formula & symmetry & system & theory & remark & result & experimental value \\
\hline
Sr5SSe4 & I4/mmm & neutral Va(Se) defect (site 1 of 2), 30-atom cell & GW (G₀W₀@r2SCAN) & - & computed maximum gap around the Fermi energy 1.639 eV; computed HOMO-LUMO gap 1.325 eV & - \\
CsNbCl6 & R-3m & - & HSE06 & - & computed maximum gap around the Fermi energy 3.146 eV; computed HOMO-LUMO gap 3.146 eV & - \\
Cd7Se3Te4 & R3m & Br(Te) defect (site 1 of 4), 1 in 12 & HSE06 & - & computed maximum gap around the Fermi energy 0.640 eV; computed HOMO-LUMO gap 0.000 eV & - \\
Ge4Se3Te & Pm & - & GW (G₀W₀@r2SCAN) & - & computed maximum gap around the Fermi energy 0.985 eV; computed HOMO-LUMO gap 0.985 eV & - \\
SrZn2P2 & I4/mmm & - & HSE06 & - & computed maximum gap around the Fermi energy 0.932 eV; computed HOMO-LUMO gap 0.932 eV & SrZn2P2 (P-3m1): optical gap = 1.7 eV (an indirect gap, at an unstated temperature, from a diffuse-reflectance Tauc plot, on a powder) \\
Ga6AlPAs6 & R3m & neutral Al(i) defect, 42-atom cell & r2SCAN+D3(BJ) & - & computed maximum gap around the Fermi energy 0.570 eV; computed HOMO-LUMO gap 0.000 eV & - \\
In2ZrF6 & C2/m & O(F) defect (site 1 of 2), 1 in 18 & HISS & doubtful & computed maximum gap around the Fermi energy 1.483 eV & - \\
β-NaFeO2-type ZnGeN2 & - & W(Zn) defect, 1 in 8 & HISS & doubtful: the moment doesn't fit the electron count, so bands are partly filled on this k-mesh & computed maximum gap around the Fermi energy 2.608 eV; computed HOMO-LUMO gap 0.000 eV; total spin moment per cell 1.75 Bohr magnetons; maximum site-projected spin moment 0.647 Bohr magnetons & undoped ZnGeN2 (Pna21): band gap = 3.4 eV (direct) \\